Computed values

CaTlInBrCl3 in Cm, monoclinic
functional: PET-OMAD-S (machine-learned potential)
incompressibility: 11 GPa

LaYPtPd in F-43m, cubic
functional: rVV10
density of states within about 0.2 eV of the Fermi energy: 0.713 states/eV per atom
mean Fermi velocity ⟨vF⟩: 5.561 10⁵ m/s

Sr5MgO6 in C2/m, +1% biaxial strain in the (100) plane
functional: GGA-PBEsol
energy difference ΔE with respect to the unstrained lattice: 1.853 meV/atom
average in-plane normal stress (+ tensile, − compressive): 1.877 GPa

K2HgSnSe4 in I-42m, tetragonal, -1.5% biaxial strain in the (001) plane
functional: HSE
lowest ω_opt(Γ) (< 0 if imaginary): 39.56 cm^-1

Ti4GaN2S in P-6m2
functional: GGA-PBEsol
V/N: 12.2 Å³/atom

ordered Hg0.6Zn0.4Se in Imm2, orthorhombic
functional: GGA-PBEsol
V/N: 26.0 Å³/atom

SnGeSeTe in P4mm, at 1.5 GPa
functional: GGA-PBEsol
remark: without LO-TO splitting
maximum zone-center phonon frequency (no LO-TO splitting): 165 cm^-1

Ta3MoW4 in Cmmm, orthorhombic
functional: r2SCAN+D3(BJ)-ATM
E_f: -0.09 eV/atom

Cu3O in P-31m, trigonal, at 3 GPa
functional: HISS
remark: doubtful
computed lowest direct bandgap: 1.324 eV

Ba2GaO4 in I4/mmm, tetragonal
functional: SevenNet-0 (machine-learned potential)
lowest ω_opt(Γ) (< 0 if imaginary): 87.13 cm^-1

half-Heusler TiCoSb in F-43m, +2.4% biaxial strain in the (001) plane, other dimensions held
functional: GGA-PBEsol
mean nearest-neighbor separation: 2.559 Å
d_min(Ti–first shell): 2.559 Å
longest Ti bond length in the first coordination shell: 2.559 Å

ordered FeAl0.75Ga0.25Ge in I4mm, tetragonal
functional: HSE
lowest ω_opt(Γ) (< 0 if imaginary): 135.4 cm^-1

ScRhAu2 in P4/mmm, tetragonal
functional: GGA-PBEsol
lowest ω_opt(Γ) (< 0 if imaginary): 98.92 cm^-1

Ca2PdSn in P4/mmm
functional: r2SCAN+SOC
V/N: 24.6 Å³/atom

Ta2Nb4CN2 in C2, monoclinic
functional: GGA-PBEsol
computed bandgap: 0.00 eV

Sr2Ag2SeTeF2 in P4mm
functional: PBE0
remark: without LO-TO splitting
maximum zone-center phonon frequency (no LO-TO splitting): 269 cm^-1

ordered NaBa0.75Sr0.25As in P-43m, cubic
functional: CAM-B3LYP
computed bandgap: 4.00 eV

Pt3TeS3Se2 in Cm
functional: r2SCAN+D3(BJ)
remark: without LO-TO splitting
maximum zone-center phonon frequency (no LO-TO splitting): 310 cm^-1

Ba2AuP in Fm-3m, cubic
functional: GGA-PBEsol
V/N: 28.9 Å³/atom

SrMg2TeO6 in R-3
functional: GW (G0W0 from HSE06)
computed bandgap: 6.27 eV

zinc-blende gallium mononitride in F-43m, cubic
functional: r²SCAN
computed lowest direct bandgap: 2.168 eV
experimental value: band gap 3.28 eV

Sr3BeN2O in P4/mmm, tetragonal
functional: HSE
lowest ω_opt(Γ) (< 0 if imaginary): 81.29 cm^-1

Cr2InB2 in Cmmm, orthorhombic
functional: OFR2
density of states within about 0.4 eV of the Fermi energy: 0.741 states/eV per atom

ReB2-type ruthenium diboride, +2% uniaxial strain along [0001], other dimensions held
functional: r²SCAN
remark: without LO-TO splitting
maximum zone-center phonon frequency (no LO-TO splitting): 660 cm^-1

Sr4AsBiO in I4mm, tetragonal
functional: r²SCAN
E_f: -1.79 eV/atom

Ag5Al in P4/mmm, tetragonal, +1.5% uniaxial strain along [100]
functional: EAM (force field)
remark: without LO-TO splitting
maximum zone-center phonon frequency (no LO-TO splitting): 243 cm^-1

LiZrRuP in F-43m, cubic
functional: SCAN+rVV10
directionally averaged hole effective mass (harmonic mean): 0.625 m_0

ordered Ga0.5Al0.5As0.75Sb0.25 in C2, monoclinic
functional: HISS
V/N: 24.0 Å³/atom

CuAgB2S2Se2 in C2, monoclinic, -1.6% biaxial strain in the (010) plane
functional: GGA-PBEsol
V/N: 15.9 Å³/atom

Heusler NbNi2Ga in Fm-3m, cubic
functional: N12
remark: without LO-TO splitting
maximum zone-center phonon frequency (no LO-TO splitting): 204 cm^-1

Ti3Ni2In in P4/mmm, tetragonal
functional: HISS
V/N: 15.1 Å³/atom

PdAl2 in Fm-3m, cubic, +1.2% biaxial strain in the (001) plane
functional: MEAM (force field)
remark: without LO-TO splitting
maximum zone-center phonon frequency (no LO-TO splitting): 343 cm^-1